First-principles data

r2SCAN predicts that Ta2CN in P3m1 (-2% (0001) biaxial strain) has a density of states within about 0.2 eV of the Fermi level of 0.535 states/eV per atom, a mean Fermi velocity of 3.789 10⁵ m/s, an energy relative to the unstrained cell of 10.75 meV/atom and a mean in-plane stress, positive in tension of -6.493 GPa.
PBEsol gives PtB in I4/mmm (remark: without LO-TO splitting) a highest zone-center phonon of 965 cm⁻¹.
DD-r²SCANH+SOC predicts that Fr2KBiH2F4 in I4/mmm has a calculated smallest direct gap of 4.351 eV.
PET-MAD-S 1.6 (machine-learned potential) gives Au3VSe4 in P-43m a volume of 26.5 Å³ per atom.
DSH gives Co4P4SeS3 in R3 (+2.4% biaxial strain in the (10-10) plane) a calculated band gap of 2.07 eV.
PBEsol gives BaScF5 in P4/mmm a lowest optical phonon at the zone centre (negative if imaginary) of 91.95 cm⁻¹, a mean electronic relative permittivity of 2.966, a long-wavelength refractive index (mean over directions) of 1.722 and a birefringence (extraordinary less ordinary index) of -0.050.
When unstrained InSb (zincblende, F-43m) is measured, the band gap is 0.18 eV (298 K). HSE12s predicts that super-Cmcm InSb (ε_[100] = +2.4%, uniaxial) has a calculated band gap of 0.00 eV.
PBEsol predicts that MnV2S4 in P-1 (with the lattice vectors of MnCr2S4) has a magnetic moment of 0.00 μB per atom.
Experimentally, unstrained TiTe2 (P-3m1) has a band gap of 0 eV (metallic, no gap). HSE06+D3(BJ) predicts that CdI2-type TiTe2 (ε_[1-100] = +0.5%, uniaxial) has a calculated band gap of 0.00 eV.
HSE06 predicts that Mg3Cu4Al in P4/mmm has a calculated band gap of 0.00 eV.
PET-OMat-S (machine-learned potential) predicts that GeSnSeTe in R-3m has a formation energy of -0.24 eV per atom.
BEEF-vdW gives Sc3In2GaN6 in Amm2 a volume of 11.9 Å³ per atom.